AlBAs₂ [P-3m1, no. 164] / DFT (LDA) / DOS within ~0.2 eV of E_F 0.328 states/eV per atom
KLaZr2O6 [Amm2] / HSE06@PBE / calculated minimum direct band gap 5.609 eV
Sr₂Ag₂AsSb [P-6m2, no. 187] / PET-MAD-S 1.6 (machine-learned potential) / K_0 48 GPa
SrZrPt₂Bi₂ [R3m, no. 160] / DFT-PBE / second-order elastic constant C33 64.58 GPa / second-order elastic constant C44 32.69 GPa
TaSbO₅ [I4mm, no. 107], at 12 GPa / DFT (LDA) / calculated minimum direct band gap 1.866 eV
titanium dichloride [P-3m1, no. 164], at 1 GPa / PBE+D3(BJ) / a 3.224 angstrom / lattice parameter c 6.147 angstrom / crystallographic density D_x 3.565 g/cm^3 / mean distance to the closest neighbouring atom 2.454 angstrom / minimum first-shell distance around Cl 2.454 angstrom / maximum first-shell bond length around chlorine 2.454 angstrom [measured: TiCl2 (P-3m1) at ambient pressure: a = 3.561, c = 5.875 Å, density = 3.13 g/cm³ (298 K, printed as relative density)]
ordered In₀.₇₅Ga₀.₂₅Se [P3m1, no. 156], +1% biaxial strain in the (0001) plane, other dimensions held / GLLB-SC / calculated band gap 0.68 eV
GeSi₂O₆ [C222, no. 21] / mBJ / calculated minimum direct band gap 7.356 eV
GaAl₆P₇ [Cm, no. 8], -3% biaxial strain in the (010) plane / MACE-MPA-0+D3(BJ) (machine-learned potential) / atomic volume 19.5 Å³/atom
ordered W₀.₇₅Mo₀.₂₅S₂ [P-6m2, no. 187], +3% biaxial strain in the (0001) plane / HSE06@PBE / calculated band gap 0.95 eV [measured: W0.75Mo0.25S2 (alloy, P63/mmc): optical gap = 1.9 eV (1 layer, reflectance contrast at room temperature)]
purple plague (AuAl₂), +0.5% uniaxial strain along [111] / optB88-vdW / atomic volume 19.1 Å³/atom [measured: unstrained AuAl2 (Fm-3m): volume = 18.00 Å³/atom (diffraction)]
Sc₂GaAlO₆ [R3, no. 146] / SevenNet-l3i5 (machine-learned potential) / lowest optical phonon frequency at Γ (imaginary shown as negative) 180.3 1/cm
molybdenum disulfide, 2D sheet / DFT (r2SCAN) / lowest optical phonon frequency at Γ (imaginary shown as negative) 280.9 1/cm
ScVC₂ [R-3m, no. 166] / PET-OMat-S (machine-learned potential) / atomic volume 10.6 Å³/atom
Ge2SSe [R-3m], at 4 GPa / PET-OMAD-S (machine-learned potential) / lowest optical phonon frequency at Γ (imaginary shown as negative) -37.47 1/cm
Hf₃NbO₈ [P2/m, no. 10] / MACE-MPA-0 (machine-learned potential) / G_VRH 88.00 GPa / VRH Young's modulus 231.6 GPa / Voigt-Reuss-Hill Poisson ratio ν_VRH 0.316 / longitudinal sound speed in the polycrystalline material 6.293 km/s / polycrystalline transverse sound velocity 3.264 km/s / θ_D^el 466.6 K